{"compound": "CoHf5Ru4(101) slab", "space_group": "P4/mmm, #123", "system": "t_film = 9.4 Å", "method": "HISS", "calculated energy band gap [eV]": 0.0}
{"compound": "Ca2MgSr2(100) slab", "space_group": "I4/mmm, #139", "system": "t_film = 6.2 Å", "method": "HSE06", "calculated energy band gap [eV]": 0.0}
{"compound": "SrCaZr2O6", "space_group": "Pmn21", "method": "rSCAN", "calculated energy band gap [eV]": 4.4}
{"compound": "MgPd5Zn2(100) slab", "space_group": "I4/mmm, #139", "system": "t_film = 8.2 Å", "method": "r2SCAN", "calculated energy band gap [eV]": 0.0}
{"compound": "CoTi", "system": "(001) surface slab, approx. thickness 8 Å, Ni instead of the outermost Co", "method": "PBEsol", "calculated energy band gap [eV]": 0.0}
{"compound": "PdRuSn2Ta2", "space_group": "I-42d, #122", "method": "HSE06", "calculated energy band gap [eV]": 1.1}
{"compound": "AgAsO3(11-20) slab", "space_group": "R-3, #148", "system": "t_film = 9.8 Å", "method": "HISS", "calculated energy band gap [eV]": 3.5}
{"compound": "Mg4Ag3", "space_group": "I4/mmm", "system": "(100) surface, 5.0 Å film", "method": "HISS", "calculated energy band gap [eV]": 0.0}
{"compound": "Co3Si2(10-10) slab", "space_group": "P-3m1, #164", "system": "t_film = 9.7 Å", "method": "HISS", "calculated energy band gap [eV]": 0.0}
{"compound": "Co2Ir3W", "system": "(110) surface slab, ~8 Å thick, indexed on the ordered crystal's axes, outermost Co replaced by Ru", "method": "PBEsol", "calculated energy band gap [eV]": 0.0}
{"compound": "S3Sc8Se3Sn2", "space_group": "C2/m, #12", "method": "BEEF-vdW", "calculated energy band gap [eV]": 0.0}
{"compound": "Y4Au3Zn", "space_group": "P4/mmm", "system": "(110) surface, 5.0 Å film", "method": "HSE06", "calculated energy band gap [eV]": 0.0}
{"compound": "CrPd3Au", "space_group": "C2/c", "system": "(001) surface, 4.5 Å film", "method": "HSE06", "remark": "not the ground state", "calculated energy band gap [eV]": 0.0}
{"compound": "beta-RbCrCl3", "space_group": "C2/m", "system": "(100) surface, 18.0 Å film", "method": "HISS", "remark": "not the ground state", "calculated energy band gap [eV]": 4.3}
{"compound": "CN2Zn(110) slab", "space_group": "I-42d, #122", "system": "t_film = 12.4 Å", "method": "HISS", "calculated energy band gap [eV]": 5.1, "experiment": "bulk CN2Zn (I-42d): band gap = 4.32 eV (indirect gap)"}
{"compound": "IrRh5Co8", "space_group": "C2", "method": "HSE06", "calculated energy band gap [eV]": 0.0}
{"compound": "ClLaO2Pb(001) slab", "space_group": "P2_1/m, #11", "system": "t_film = 15.8 Å", "method": "mTASK", "calculated energy band gap [eV]": 4.7}
{"compound": "AgFrS(010) slab", "space_group": "Cmcm, #63", "system": "t_film = 13.7 Å", "method": "PBEsol", "calculated energy band gap [eV]": 1.4}
{"compound": "AgCo2Cu(11-20) slab", "space_group": "R3m, #160", "system": "t_film = 7.8 Å", "method": "TM", "calculated energy band gap [eV]": 0.0}
{"compound": "BiIn3Te6", "space_group": "P2_1/m, #11", "method": "HSE06+D3(BJ)", "calculated energy band gap [eV]": 0.2}
{"compound": "InS2Sc", "system": "(11-20) surface slab, ~7 Å thick, indexed on the ordered crystal's axes, outermost S replaced by O", "method": "HSE06", "calculated energy band gap [eV]": 1.9}
{"compound": "CaCdZnNAs", "space_group": "P21/m", "method": "M06-2X", "remark": "doubtful: the cells may differ in a second way, such as a distortion that only some of them made, so their differences needn't come from the stated change", "calculated energy band gap [eV]": 2.9}
{"compound": "AlO3Si", "space_group": "P-31m, #162", "method": "HSE06", "calculated energy band gap [eV]": 6.8}
{"compound": "B4CO4(110) slab", "space_group": "I-4, #82", "system": "t_film = 8.1 Å", "method": "HSE06", "calculated energy band gap [eV]": 5.6}
{"compound": "Ca2O3Zn(100) slab", "space_group": "Cmc2_1, #36", "system": "t_film = 11.2 Å", "method": "EV93", "calculated energy band gap [eV]": 1.5}
{"compound": "cubic perovskite FeO3Sr", "space_group": "Pm-3m, #221", "method": "MS2", "calculated energy band gap [eV]": 0.0, "experiment": "FeO3Sr (Pm-3m): band gap = 0.0 eV (film, ellipsometry)"}
{"compound": "NbW4Mo5", "space_group": "P4/mmm", "system": "(101) surface, 9.3 Å film", "method": "HSE06", "calculated energy band gap [eV]": 0.0}
{"compound": "Ge2La2Sc", "system": "(100) surface slab, ~8 Å thick, indexed on the ordered crystal's axes, outermost La replaced by Y", "method": "r2SCAN", "calculated energy band gap [eV]": 0.0}
{"compound": "GaInPd2(110) slab", "space_group": "P4/mmm, #123", "system": "t_film = 8.7 Å", "method": "HSE06", "calculated energy band gap [eV]": 0.0}
{"compound": "Au8Sb", "system": "(110) surface slab, approx. thickness 13 Å, Cu instead of the outermost Au", "method": "HSE06", "calculated energy band gap [eV]": 0.0}
{"compound": "InMg2NaSe4(100) slab", "space_group": "I-42m, #121", "system": "t_film = 15.6 Å", "method": "HSE06", "calculated energy band gap [eV]": 2.0}
{"compound": "Nb8Pd", "system": "(001) surface slab, approx. thickness: 14 Å, orientation: {110} (parent cubic basis), substitution: Ta for outermost Nb", "method": "HSE06", "calculated energy band gap [eV]": 0.0}